Computed values

At the HSE06 level, a (100)-oriented surface of LaIr₂In₂ intermetallic in I4/mmm, no. 139 (t_film = 6.4 Å) shows a workfunction of 4.0 eV.
According to BLYP, the scandium indium aluminum nitride Sc₃InAl₄N₈ in Pm, no. 6 has a theoretical max. energy gap near EF of 2.907 eV and a theoretical energy gap between occupied and unoccupied states of 2.907 eV.
According to LDA, gallium substituting for zinc (Ga_Zn) (9-fold site) in Y₃Zn₄Al₇ intermetallic in C2/m, no. 12 (on 1 of 12 sublattice sites) has an average DOS within approximately ±0.4 eV of the Fermi level of 0.360 states/eV per atom.
According to r²SCAN, NpAl₄ intermetallic in C2/c, no. 15 (remark: not the ground state) has an average DOS within approximately ±0.4 eV of the Fermi level of 0.520 states/eV per atom, a spin polarisation near the Fermi level of 26.69 % and a largest atomic spin magnetic moment of 3.710 μB.
According to HSE06, LaCo₂ intermetallic in Fd3̄m, no. 227 (remark: doubtful) has an average DOS within approximately ±0.4 eV of the Fermi level of 0.812 states/eV per atom, a spin polarisation near the Fermi level of -53.73 % and a largest atomic spin magnetic moment of 1.543 μB.
At the r²SCAN level, a (110)-oriented surface of RuCo₄Ni intermetallic in Amm2, no. 38 (t_film = 6.4 Å) shows an average DOS within approximately ±0.2 eV of the Fermi level of 0.865 states/eV per atom, a spin polarisation near the Fermi level of -56.03 % and a largest atomic spin magnetic moment of 2.195 μB.
According to PBEsol, the (010) surface of CaScNi2Al4 in Amm2 (10.0 Å film) has a workfunction of 4.0 eV.
At the PBEsol level, a neutral strontium vacancy defect (v_Sr) (8-fold site) in Sr₄Mg₃ intermetallic in P6/mmm, no. 191 (42-atom supercell, Mg-rich conditions) shows an E_f of 0.7 eV.
At the mBEEF level, sulfur substituting for oxygen (S_O) (next to 6 Ba) in barium nickel oxide Ba₃NiO₄ in R3̄c, no. 167 (on 1 of 16 sublattice sites) (remark: doubtful: it includes the strain energy of another functional's geometry) shows a substitutional energy of 1.4 eV.
According to MACE-MPA-0 (machine-learned potential), a (010)-oriented surface of strontium iridium copper oxide SrIrCuO₅ in C2/c, no. 15 (t_film = 9.4 Å) has a surface energy σ of 1.1 J m⁻².
At the PBEsol level, a neutral silicon vacancy defect (v_Si) in calcium copper indium silicide Ca₃CuIn₃Si₂ in P31m, no. 157 (27-atom cell, μi = μi(pure element)) shows an E_f of 0.8 eV.
At the PBEsol level, a neutral aluminum vacancy defect (v_Al) (site 6 of 8) in ordered AlAs₀.₈₇₅Sb₀.₁₂₅ in Cm, no. 8 (32-atom supercell) shows a mean radial displacement of the defect's first coordination shell (positive outward) of -0.260 angstrom and a maximum host-atom displacement of 0.395 angstrom.
At the PBEsol level, a (112̄0)-oriented surface of SrZn₂ intermetallic in P6/mmm, no. 191 (t_film = 11.1 Å) shows an average DOS within approximately ±0.2 eV of the Fermi level of 0.735 states/eV per atom.
At the r2SCAN+D3(BJ) level, ordered PtSe₁.₆Te₀.₄ in P3m1, no. 156 shows an a-axis length of 3.803 angstrom and a c of 25.62 angstrom.
At the SevenNet-l3i5 (machine-learned potential) level, In₂ZnPdPt₂Hf₃ in Amm2, no. 38 shows a volume of 19 Å3/atom.
At the BEEF-vdW level, NbCu₂ intermetallic in P6₃/mmc, no. 194 shows an average DOS within approximately ±0.4 eV of the Fermi level of 1.094 states/eV per atom.
According to PET-OMAD-S (machine-learned potential), TiW6 in R-3 (remark: without LO-TO splitting) has a maximum zone-center phonon frequency (no LO-TO splitting) of 266 cm-1.
According to r²SCAN, a chromium substitutional (Cr_Au) in Au in Im3̄m, no. 229 (3.12% Cr doping) has an average DOS within approximately ±0.4 eV of the Fermi level of 0.292 states/eV per atom, a spin polarisation near the Fermi level of 6.84 %, a total spin moment per cell of 4.319 μB and a largest atomic spin magnetic moment of 3.953 μB.
At the vdW-DF3-opt2 level, a 2D slab of Mo₂W₃S₇Se₃ in Cm, no. 8 (1-layer) (remark: doubtful) shows an electron affinity (EA) of 4.0 eV.
When undoped CdSiP2 (I-42d) is measured, the band gap is 2.2 eV. At the HLE17 level, titanium substituting for cadmium (Ti_Cd) in CdSiP₂ in I4̄2d, no. 122 (on 1 of 10 sublattice sites) shows a theoretical max. energy gap near EF of 1.482 eV and a theoretical energy gap between occupied and unoccupied states of 1.482 eV.
At the WC level, Sc₅SiS₄ in I4/m, no. 87 shows an average DOS within approximately ±0.4 eV of the Fermi level of 0.432 states/eV per atom.
At the PBEsol level, a (010)-oriented surface of Al₂Ga₃P₄Sb in Cm, no. 8 (t_film = 7.9 Å) (remark: doubtful: the cell isn't fully relaxed) shows a theoretical E_gap of 1.0 eV.
At the PBEsol level, the indium manganese fluoride InMnF₃ in Ama2, no. 40 (remark: not the ground state; doubtful: it relaxed to a cell whose proportions differ from the given one's by over 8%) shows a volume of 18 Å3/atom.
At the HSE06 level, a (001) surface slab of manganese silicide MnSi₂ (≈15-Å-thick layer) shows a theoretical E_gap of 0.0 eV.
Experimentally, CoAl (Pm-3m) has a formation enthalpy of -113 kJ/mol, or -0.585 eV/atom. At the PBEsol level, CoAl in P213 shows an enthalpy of formation of -0.4 eV atom⁻¹.
At the LDA level, the (110) surface of MgScNi in P4/mmm (9.0 Å film) shows a workfunction of 3.7 eV.
At the HSE06 level, a neutral ruthenium vacancy defect (v_Ru) in yttrium manganese ruthenium carbide YMnRuC₂ in I4̄m2, no. 119 (25-atom supercell) shows an average DOS within approximately ±0.4 eV of the Fermi level of 0.354 states/eV per atom, a spin polarisation near the Fermi level of -23.77 % and a largest atomic spin magnetic moment of 2.453 μB.
According to PBEsol, CdAg₂SiTe₄ in I4̄2m, no. 121 has a Hill shear modulus of 15.22 GPa, an E_Hill of 41.25 GPa, an elastic constant C11 of 60.35 GPa, an elastic constant C12 of 40.71 GPa and an elastic constant C13 of 41.15 GPa.
According to r2SCAN+SOC, Ir₂Co₂PtAl₅ intermetallic in C2/m, no. 12 has an average DOS within approximately ±0.4 eV of the Fermi level of 0.348 states/eV per atom.
According to PET-MAD-S 1.6 (machine-learned potential), Ru₂CuAl₃ intermetallic in P4/mmm, no. 123 has a volume of 13 Å3/atom.
According to LDA, a neutral sulfur vacancy defect (Va_S) (site 6 of 6) in VMo₃S₆Se₂ in Cm, no. 8 (24-atom cell, μi = μi(pure element)) (remark: doubtful: it includes the strain energy of another functional's geometry) has an E_f of 3.4 eV.
At the PBEsol level, a (100)-oriented surface of barium silver bismuth arsenide BaAg₂BiAs in P4/nmm, no. 129 (t_film = 4.7 Å) shows a theoretical E_gap of 0.0 eV.